Simulation summary

| crystal | space group | system | functional | remark | result | observed |
|---|---|---|---|---|---|---|
| Na2TaNbO6 | P4/m | - | PBE | - | volume 12.2 A^3/atom | - |
| orthorhombic Rb4Mg3NiF12 | Cmmm | - | PBE+U | - | enthalpy of formation -3.31 eV atom⁻¹ | - |
| InPS4 | I-4 | - | AM05 | - | calculated E_gap 2.46 eV | band gap = 3.44 eV |
| monoclinic CoPt2NiSi4 | Pm | -1% biaxial strain in the (010) plane | MACE-MPA-0 (machine-learned potential) | - | volume 13.5 A^3/atom | - |
| cubic ordered Si0.5Sn0.5 | Pm-3m | at 2 GPa | PBEsol | - | mean density of states in a window of roughly ±0.2 eV centred on EF 0.508 states/eV per atom; average Fermi velocity 15.08 10⁵ m/s; enthalpy relative to the I-4m2 phase 92.44 meV atom⁻¹ | - |
| cubic Au3Sn | Pm-3m | - | PET-OMat-S (machine-learned potential) | - | volume 19.8 A^3/atom | - |
| orthorhombic ordered Hf0.75Zr0.25N | Cmmm | +1% uniaxial strain along [001] | PBE | - | volume 11.8 A^3/atom | - |
| orthorhombic PdNi2 | Immm | spins alternating (010) planes | PBEsol | - | net spin moment 0.00 μB/atom | - |
| rhombohedral Li2TiMoO6 | R-3 | - | SevenNet-l3i5 (machine-learned potential) | without LO-TO splitting | highest optical phonon frequency at Γ 821 cm-1 | - |
| orthorhombic Mg2CdPb | Pmm2 | -2% biaxial strain in the (100) plane | MACE-MPA-0 (machine-learned potential) | - | energy relative to the unstrained structure 1.831 meV atom⁻¹; mean in-plane stress σ∥ (positive = tensile) -0.528 GPa | - |
| GeSi2O6 | C2 | - | PBE | - | volume 13.7 A^3/atom | - |
| ZrTeO4 | Cmmm | - | PET-MAD-S 1.6+D3(BJ) (machine-learned potential) | - | volume 13.4 A^3/atom | - |